Computed values

MnCuTlS2 in I-4m2, no. 119 by DFT (r2SCAN) -> formation energy -0.68 eV per atom
Ti2Pd3Pt3 in P63/mmc by DFT (r2SCAN) -> formation energy -0.83 eV per atom
ZnP2 in P6_3/mmc, no. 194 by optB86b-vdW -> formation energy 0.09 eV per atom [measured: ZnP2 (phase not stated): formation enthalpy -101.7 kJ/mol (298 K, relative to white phosphorus)]
B32 GaLi by DFT (r2SCAN) -> formation energy -0.36 eV per atom [measured: formation enthalpy -69 kJ/mol (by direct reaction calorimetry)]
RuGdCa2O6 in P2_1/c, no. 14 by DFT (r2SCAN) -> formation energy -2.68 eV per atom
FeTaGe in Pnma, no. 62 by DFT (PBEsol) -> formation energy -0.39 eV per atom
SnAu2HgTeS3 in Cm, no. 8 by r2SCAN+rVV10 -> formation energy -0.12 eV per atom
HgCsBr3 in P3_121, no. 152 by r2SCAN+rVV10 -> formation energy -1.19 eV per atom
SnBiO2Cl in I4mm, no. 107 by HSE06+D3 -> formation energy -1.32 eV per atom
BeGeAs2 in I-42d, no. 122 by DFT (r2SCAN) -> formation energy -0.24 eV per atom
ScMoO4 in P-1, no spin by DFT (r2SCAN) -> formation energy -2.81 eV per atom
zincblende SnGe by DFT (r2SCAN) -> formation energy 0.03 eV per atom
AgBaP in P6_3/mmc, no. 194 by r2SCAN+rVV10 -> formation energy -0.89 eV per atom
ZnIr2Li6 in P-3m1, no. 164 by DFT (r2SCAN) -> formation energy -0.02 eV per atom
Ag2CdGeS4 in Pmn21 by DFT (r2SCAN) -> formation energy -0.45 eV per atom
BiNdO2Cl2 in P4mm, no. 99 by DFT (r2SCAN) -> formation energy -2.41 eV per atom